Compound & Theory & Volume [Å³/atom] & measured \\
\hline
low-temperature 4H-SrMnO₃ & r2SCAN+U & 12 & SrMnO3 (P63/mmc): volume 11.64 Å³/atom (diffraction) \\